With WC, we obtain for Ti3Si (I4/mmm) a volume of 15.3 Å³/atom.
Calculations on Ti2ZnAl3 (R-3m) with HISS yield a volume of 15.3 Å³/atom.
Calculations on ordered PbGe0.25Sn0.75 (Cmm2) with DFT-PBEsol yield a volume of 36.4 Å³/atom.
With r²SCAN+rVV10, we obtain for Mg4HfAg (P4/mmm) (remark: doubtful: it relaxed to a cell whose proportions differ from the given one's by over 8%) a volume of 20.2 Å³/atom.
Calculations on CsCl-type ScAl with DFT-HSE06 yield a volume of 19.1 Å³/atom.
With DFT-PBEsol, we obtain for Sb4BNAs4 (I-4) a volume of 21.6 Å³/atom.
Experimentally, CdIn2O4 (Fd-3m) has a volume of 13.75 Å³/atom (diffraction). Calculations on cubic spinel cadmium indate with DFT-HSE06 yield a volume of 14.0 Å³/atom.
Calculations on TiNi2Al (I4/mmm) with DFT-HSE06 yield a volume of 12.5 Å³/atom.